First-principles data

Formula, Space group, System, Functional, Remark, Result, experiment
orthorhombic MgZn3Se3Te, "Amm2, no. 38", +1.5% biaxial strain in the (001) plane, PET-OMAD-S (machine-learned potential), -, "energy relative to the unstrained cell 2.018 meV/atom; mean in-plane stress, positive in tension 0.860 GPa", -
tetragonal YScAg, "I4mm, no. 107", -, hybrid DFT (HSE06), -, calculated band gap 0.00 eV, -
BaBiO2I, I4mm, -, AM05, -, lowest optical phonon at the zone centre (negative if imaginary) 49.82 cm⁻¹, -
monoclinic AuMnO2, "C2/m, no. 12", on the lattice of AgMnO2, SCAN, doubtful: the gap is so narrow that the bands may be crossed or inverted, calculated band gap 0.12 eV, -
Ga6AlSb7, R3m, -, PET-MAD-S 1.6 (machine-learned potential), -, volume 29.0 Å³/atom, -
trigonal Na3In3SeS5, "P31m, no. 157", -, DFT-PBEsol, -, longitudinal speed of sound in a polycrystal 4.425 km/s; transverse speed of sound in a polycrystal 2.466 km/s; elastic Debye temperature 294.5 K, -
SrSbN, P21/m, -, DFT (r2SCAN), -, highest zone-centre vibration of the computed cell 651.9 cm⁻¹, -
cubic TiFeCoSi, "F-43m, no. 216", on the lattice of CrFeCoSi, MACE-MPA-0 (machine-learned potential), without LO-TO splitting, highest zone-center phonon 385 cm-1, -
tetragonal Ta2V5, "I4/mmm, no. 139", -, hybrid DFT (HSE06), -, lowest optical phonon at the zone centre (negative if imaginary) 27.12 cm⁻¹, -
K4SiGeP4, I222, -, DFT (r2SCAN), -, longest distance from Ge to its first shell of neighbours 2.347 Å, -
beta-wolfram, -, +2.4% biaxial strain in the (110) plane, DFT (LDA), -, volume 16.0 Å³/atom, unstrained W (Pm-3n): volume 16.42 Å³/atom (diffraction)
monoclinic In4As2NP, "Cm, no. 8", at 1 GPa, r2SCANh, -, calculated band gap 0.20 eV, -